B3AlP2As2 (space group No. 8) by GFN1-xTB (tight binding) → average volume per atom 14.6 Å3/atom
dhcp gold, -0.75% uniaxial strain along [0001] by EAM (force field) → average volume per atom 16.9 Å3/atom [measured: unstrained Au (Fm-3m): volume = 16.96 Å³/atom (diffraction)]
monoclinic hafnium dioxide by MACE-MPA-0 (machine-learned potential) → average volume per atom 11.8 Å3/atom [measured: volume = 11.53 Å³/atom (diffraction)]
TiSn3S4Se4 (space group C2/m) by DFT-r2SCAN → theoretical bandgap 0.31 eV
Re3MoS5Se3 (space group Pm) by DFT (LDA) (remark: doubtful: it includes the strain energy of another functional's geometry) → formation energy from the elements -0.55 eV/atom
W2Co2CuAl3 (space group No. 47), -1.5% biaxial strain in the (100) plane by EAM (force field) (remark: doubtful: it relaxed to a cell whose proportions differ from the given one's by over 8%) → average volume per atom 14.5 Å3/atom
Y2Sb4Te9, sheet by HSEsol → theoretical bandgap 1.44 eV
Zn5C2Te (space group P-62m), -1% biaxial strain in the (0001) plane by MACE-MPA-0+D3(BJ) (machine-learned potential) → E(ε) − E(0) 1.256 meV/atom, average in-plane stress (σ_xx + σ_yy)/2 (tensile > 0) -1.173 GPa
Au2Si (space group P63/mmc) by DFT-PBEsol → theoretical density 14.03 g/cm^3, average nearest-neighbor distance ⟨d_NN⟩ 2.684 Å, unit-cell edge length a 4.455 Å, lattice parameter c 5.814 Å, mean distance d_avg of the 11 nearest atoms from the Si site 2.841 Å
PtPdSi (space group No. 216), +1.5% uniaxial strain along [001] by rev-vdW-DF2 → lowest ω_opt(Γ) (< 0 if imaginary) 165.5 1/cm
polar orthorhombic zirconium oxide, +2% biaxial strain in the (001) plane by vdW-DF-cx → theoretical direct band gap 4.010 eV [measured: unstrained ZrO2 (monoclinic, P21/c): smallest direct gap = 5.3 eV (electron energy loss spectroscopy)]
stannite copper zinc tin selenide by DFT-r2SCAN → average volume per atom 23.1 Å3/atom [measured: volume = 22.93 Å³/atom (diffraction)]